## monoclinic MgZnW2O8 [P2], external pressure of 8 GPa
GGA-PBE results
volume: 10.8 Å³ per atom

## trigonal YAl2N3 [P-3m1]
DFT-LDA results
volume: 10.0 Å³ per atom

## anticotunnite dilithium sulfide
GGA-PBEsol results
volume: 14.0 Å³ per atom
measured: Li2S (Fm-3m): volume = 15.62 Å³/atom (diffraction)

## hexagonal MnGa2PbO6 [P-6m2]
GGA-PBEsol results
volume: 12.1 Å³ per atom

## trigonal CdF2 (cadmium difluoride) [P3_121]
PET-MAD-S 1.6 (machine-learned potential) results
volume: 12.8 Å³ per atom
measured: CdF2 (Fm-3m): volume = 13.03 Å³/atom (diffraction)

## hexagonal CsLuMn2O6 [P-6m2], external pressure of 3 GPa
GGA-PBE results
volume: 12.7 Å³ per atom

## orthorhombic AlGa2N3 [Fmm2]
optB88-vdW results
volume: 13.3 Å³ per atom

## T-lanthanum copper oxide [I4/mmm], +1% uniaxial deformation along [001]
r2SCAN meta-GGA results
volume: 13.5 Å³ per atom
measured: unstrained La2CuO4 (Cmce): volume = 13.63 Å³/atom (diffraction)

## Bi4AsO4Br [C2/m], -3% biaxial strain in the (001) plane
GGA-PBE results
volume: 19.3 Å³ per atom

## K3Na3MnO4 [P63mc]
PBE+U results
volume: 16.8 Å³ per atom

## Sr2ZrNbO6 [P4/mmm]
GGA-PBEsol results
volume: 13.5 Å³ per atom

## tetragonal BaSrTi2O6 (BST 50/50) [P4/mmm]
r2SCAN meta-GGA results
volume: 12.4 Å³ per atom

## monoclinic ordered GaAs0.25Sb0.75 [Cm], external pressure of 1.5 GPa
r2SCAN meta-GGA results
volume: 26.6 Å³ per atom

## monoclinic Ti6CN5 [C2/m], biaxially strained by +0.75% in the (100) plane
GFN1-xTB (tight binding) results
volume: 9.4 Å³ per atom

## cubic NiCoZnSi [F-43m], external pressure of 6 GPa
GGA-PBE results
volume: 11.3 Å³ per atom

## cubic WS3 (tungsten(VI) sulfide) [Pm-3m], biaxially strained by +2.4% in the (111) plane
GGA-PBEsol results
volume: 25.4 Å³ per atom

## trigonal GaAl2N3 [P3m1]
GGA-PBE results
volume: 11.0 Å³ per atom

## tetragonal Cu2ZnTiS4 [I-42m]
PET-MAD-S 1.6 (machine-learned potential) results
volume: 18.8 Å³ per atom

## cubic RbF (rubidium fluoride) [Fm-3m]
DFT-LDA results
volume: 20.4 Å³ per atom
measured: volume = 22.43 Å³/atom (diffraction)

## tetragonal PbSnO3 (lead metastannate) [P4mm]
GGA-PBEsol results
volume: 13.7 Å³ per atom
measured: PbSnO3 (Fd-3m): volume = 15.39 Å³/atom (diffraction)

## BC2N [P2221]
PET-MAD-S 1.6+D3(BJ) (machine-learned potential) results
volume: 5.8 Å³ per atom

## orthorhombic Ge2Si [Imm2], external pressure of 8 GPa
Tersoff (force field) results
volume: 20.0 Å³ per atom

## Be [P63/mmc], at 12 GPa
r2SCAN+rVV10 results
volume: 7.3 Å³ per atom
measured: Be (P63/mmc) at ambient pressure: volume = 8.11 Å³/atom (diffraction)

## SnSi2O6 [C222], +1.5% biaxial strain in the (001) plane
PET-OMat-S (machine-learned potential) results
volume: 16.7 Å³ per atom